Simulation summary

- WSSe (No. 160), 1 GPa: HSE06@PBE theoretical band gap 1.17 eV [experiment: WSSe (R3m): optical gap 1.84 eV (film, 1 layer, photoluminescence band centre)]